Calculated properties

We ran HSE12 on a (010)-cut slab of Ru2Si (thickness ≈ 8 Å, Pd substituted for the outermost Ru) and found that its work function Φ is 4.63 eV.

When a (100)-oriented NiSn2 surface [Pnma] (d_slab = 10.1 Å) is calculated with r2SCAN meta-GGA, the average nearest-neighbor distance is 2.556 Å, the film thickness measured between the outermost atomic centers is 8.890 Å and the minimum distance between any two atoms is 2.431 Å.

When a neutral Sc-on-Ba antisite in BaSc2Pt2 [I4/mmm] (25-atom cell) is calculated with SG4, the near-Fermi-level density of states (DOS, window half-width ≈ 0.4 eV) is 0.910 states/eV per atom.

We ran r2SCAN meta-GGA on GeSi4 [I-4m2] and found that its cell length a is 3.878 Å and its lattice parameter c is 27.36 Å.

When KPbBr3 (potassium lead tribromide) [Cmcm] is calculated with r2SCAN meta-GGA, the electron band mass is 0.50 m_0.

We ran HSE06 hybrid DFT on stannite Cu2CdSnSe4 [I-42m] (remark: doubtful) and found that its calculated largest eigenvalue gap in the neighborhood of the Fermi level is 0.609 eV. When it is measured, the band gap is 0.89 eV.

We ran GGA-PBEsol on NpP (neptunium monophosphide) [Pm-3m] and found that its B0 is 116 GPa.

We ran GGA-PBEsol on the (11-20) surface of V2GaC [R3m] (7.2 Å film) and found that its average nearest-neighbor distance is 2.111 Å, its film thickness measured between the outermost atomic centers is 5.885 Å and its minimum distance between any two atoms is 1.890 Å.

We ran r2SCAN+D3(BJ) on Al3GaSn4Te4 [Pm] and found that its V/N is 32.4 Å³ per atom.

When S substituting for O (site 4 of 6) in Ca2LaRuO6 [Pc] (1 in 24) is calculated with HSE12s (remark: not the ground state), the calculated largest eigenvalue gap in the neighborhood of the Fermi level is 2.605 eV, the calculated gap between the highest occupied and lowest unoccupied levels is 2.605 eV, the total spin moment ms of the cell is 12 Bohr magnetons and the largest single-site spin moment (m_max) is 1.985 Bohr magnetons.

We ran r2SCAN meta-GGA on Te substituting for S (next to 2 Hf and 1 Zr) in a sheet of Hf3ZrS8 (1 in 24) and found that its E_vac − E_CBM is 5.13 eV.

We ran MGGAC on germanium substituting for silicon (site 7 of 10) in Sn2Si5 [P1] (1-in-20 replacement) and found that its near-Fermi-level density of states (DOS, window half-width ≈ 0.4 eV) is 0.039 states/eV per atom.

We ran HSE06 hybrid DFT on a (11-20) slab of CsSrBr3 (cesium strontium bromide) [R3c] (d_slab = 8.4 Å) (remark: doubtful: it includes the strain energy of another functional's geometry) and found that its specific surface energy is 0.17 J m⁻².

We ran DFT-LDA on Rb2PdBr4Cl2 [I4/mmm] (remark: doubtful) and found that its orientationally averaged effective hole mass (harmonic average) is 1.111 m_0.

When Sc6N5 [C2/m] is calculated with r2SCAN meta-GGA, the B0 is 175 GPa.

When a sheet of CoPtSe4 is calculated with N12, the work function Φ is 5.18 eV.

When Ta2Mn3Si [P6_3/mmc] is calculated with GGA-PBEsol, the near-Fermi-level density of states (DOS, window half-width ≈ 0.4 eV) is 0.970 states/eV per atom, the spin polarization around the Fermi energy is 47.26 %, the GH is 123.3 GPa, the E_VRH is 318.8 GPa, the c11 is 422.8 GPa and the c12 is 191.1 GPa.

When Mo4Ru5Rh3Co4 [Fmm2] is calculated with GGA-PBEsol, the density is 11.48 g cm⁻³, the average nearest-neighbor distance is 2.593 Å, the cell length a is 7.428 Å, the unit-cell edge length b is 7.492 Å, the lattice parameter c is 14.91 Å and the average distance between Ru and its 12 nearest neighbours is 2.649 Å.

When UFeSi [Pnma] is calculated with PBEsol+SOC, the near-Fermi-level density of states (DOS, window half-width ≈ 0.4 eV) is 1.560 states/eV per atom.

When a neutral Pd vacancy (site 5 of 5) in Mg3Pd12Al [P4/mmm] (32-atom cell, from the pure elements) is calculated with GGA-PBEsol, the defect formation energy is 1.33 eV.

When TiO2 (titanium dioxide) [C2/c] is calculated with GGA-PBEsol (remark: doubtful), the orientationally averaged effective hole mass (harmonic average) is 2.365 m_0. When TiO2 (anatase, I41/amd) is measured, the hole mass is 0.8 m_e (298 K).

We ran HSE06 hybrid DFT on a (001)-oriented RuPS surface [P2_1/c] (d_slab = 10.8 Å) and found that its valence band maximum below the vacuum level is 5.65 eV.

When the (11-20) surface of Rh2CoAl [P3m1] (4.0 Å film) is calculated with HSE06 hybrid DFT (remark: doubtful: it includes the strain energy of another functional's geometry), the specific surface energy is 1.93 J m⁻².

When Sr3Ti2O6 [I4/mmm] is calculated with BLYP, the near-Fermi-level density of states (DOS, window half-width ≈ 0.4 eV) is 0.457 states/eV per atom.

When a (110)-oriented Ag4Sn surface [I4/m] (d_slab = 13.8 Å) is calculated with GGA-PBEsol, the near-Fermi-level density of states (DOS, window half-width ≈ 0.2 eV) is 0.313 states/eV per atom.

When cobalt substituting for zirconium in Zr2Si (dizirconium silicide) [I4/mcm] (1-in-16 replacement) is calculated with r2SCAN meta-GGA, the near-Fermi-level density of states (DOS, window half-width ≈ 0.4 eV) is 0.580 states/eV per atom, the spin polarization around the Fermi energy is 3.80 %, the total spin moment ms of the cell is 2.406 Bohr magnetons and the largest single-site spin moment (m_max) is 1.867 Bohr magnetons.

When a (001)-oriented BeTl2GeTe4 surface [I-42m] (d_slab = 13.1 Å) is calculated with HSEsol, the calculated Eg (direct) is 0.799 eV.

We ran LAK on NbV3O10 [P1] (remark: doubtful) and found that its electron band mass is 2.11 m_0.

When a (100)-cut slab of K2CdSiTe4 (thickness: approx. 13 Å, indexing: ordered cell, substitution: S for outermost Te) is calculated with HSE06 hybrid DFT, the E_vac − E_CBM is 3.18 eV.

When platinum substituting for nickel in CoNi2Cu3Al6 [Cmmm] (1-in-4 replacement) is calculated with r2SCAN meta-GGA (remark: doubtful), the ΔE_sub is -0.69 eV.

We ran MVS on IrAg2Zn8 [Immm] and found that its calculated band gap is 0.00 eV.

We ran r2SCAN+SOC on a (101)-oriented Y2Sb surface [P4/nmm] (d_slab = 11.7 Å) and found that its work function Φ is 2.85 eV.